First-principles data

PET-OMAD-S (machine-learned potential) predicts that elemental gallium (Cmce, no. 64) (ε_[100] = +1%, uniaxial) has a V/N of 19.1 Å^3/atom. As measured, unstrained Ga (Cmce) has a volume of 19.47 Å³/atom (diffraction).
PET-OMat-S (machine-learned potential) gives beta-LiAl (Fd-3m) a V/N of 15.9 Å^3/atom.